Simulation summary

Within r²SCAN, tetragonal Ir$_{2}$LiB [P4/mmm, tetragonal] is found to have a bulk modulus B$_{0}$ of 197 GPa. Within r²SCAN, tetragonal CdPt$_{2}$Ni [P4/mmm, tetragonal] is found to have a bulk modulus B$_{0}$ of 188 GPa. ZnO [Cmmm] was studied in r²SCAN, where its bulk modulus B$_{0}$ equals 167 GPa. Experiment gives ZnO (P63mc) a bulk modulus of 139.4 GPa (adiabatic). LiTlRhMo2O3(PO4)3 [P21/m] was studied in r2SCAN+U, where its bulk modulus B$_{0}$ equals 118 GPa. SrGa2BiAs [P21/m] was studied in r2SCAN+rVV10, where its bulk modulus B$_{0}$ equals 49 GPa. Within r2SCAN+rVV10, rhombohedral bismuth trisulfide (Bi$_{2}$S$_{3}$) [R$\bar{3}$m, rhombohedral] is found to have a bulk modulus B$_{0}$ of 35 GPa. When Bi2S3 (Pnma) is measured, the bulk modulus is 36.6 GPa (pressure-volume equation of state). Within r²SCAN, rhombohedral sodium metaniobate [R3c, rhombohedral] is found to have a bulk modulus B$_{0}$ of 119 GPa. In experiments on NaNbO3 (Pbcm), the bulk modulus is 157.5 GPa (298 K). Within r2SCAN+rVV10, monoclinic silicon(IV) oxide (SiO$_{2}$) [C2, monoclinic] is found to have a bulk modulus B$_{0}$ of 18 GPa. As measured, SiO2 (amorphous, fused quartz) has a bulk modulus of 36.5 GPa (approximate). Within r²SCAN, hexagonal V$_{4}$SiC$_{3}$ [P6$_{3}$/mmc, hexagonal] is found to have a bulk modulus B$_{0}$ of 253 GPa. monoclinic Mo$_{5}$O$_{14}$F$_{2}$ [Cm, monoclinic] was studied in r2SCAN+rVV10, where its bulk modulus B$_{0}$ equals 57 GPa. Within r²SCAN, tetragonal CrVH$_{4}$ [P4/mmm, tetragonal] (spin-unpolarized) is found to have a bulk modulus B$_{0}$ of 197 GPa. tetragonal Sn$_{2}$MgAs$_{2}$ [I4$_{1}$/amd, tetragonal] was studied in r2SCAN+rVV10, where its bulk modulus B$_{0}$ equals 51 GPa. Within r²SCAN, cubic Ni$_{8}$Mn$_{7}$TaAs$_{8}$ [F$\bar{4}$3m, cubic] is found to have a bulk modulus B$_{0}$ of 134 GPa. tetragonal AuLi$_{2}$F$_{6}$ [P4$_{2}$/mnm, tetragonal] was studied in r²SCAN, where its bulk modulus B$_{0}$ equals 48 GPa. rhombohedral Sc$_{2}$OH$_{4}$ [R3m, rhombohedral] was studied in r²SCAN, where its bulk modulus B$_{0}$ equals 92 GPa. Within r²SCAN, rhombohedral Sn$_{8}$Ir$_{6}$Fe$_{4}$Ta$_{7}$Ti [R3m, rhombohedral] is found to have a bulk modulus B$_{0}$ of 179 GPa. CoPd3Ge2 [P-62m] was studied in r²SCAN, where its bulk modulus B$_{0}$ equals 163 GPa. monoclinic diantimony pentoxide (Sb$_{2}$O$_{5}$) [C2/c, monoclinic] was studied in r2SCAN+rVV10, where its bulk modulus B$_{0}$ equals 159 GPa. Y3AlH4 [P4/mmm] was studied in r²SCAN, where its bulk modulus B$_{0}$ equals 77 GPa. hexagonal Fe$_{3}$Ti$_{2}$Si [P6$_{3}$/mmc, hexagonal] was studied in GGA-PBEsol, where its bulk modulus B$_{0}$ equals 203 GPa. rhombohedral Mo$_{4}$Ti$_{3}$C$_{5}$ [R$\bar{3}$m, rhombohedral] was studied in r²SCAN, where its bulk modulus B$_{0}$ equals 280 GPa. Within r²SCAN, Ru3WO8 [Immm] is found to have a bulk modulus B$_{0}$ of 261 GPa. Within r²SCAN, orthorhombic ordered Sn$_{0.5}$Ge$_{0.5}$ [Pnnm, orthorhombic] is found to have a bulk modulus B$_{0}$ of 54 GPa. Within r²SCAN, Re3Tc5OsGe [Pmn21] is found to have a bulk modulus B$_{0}$ of 330 GPa.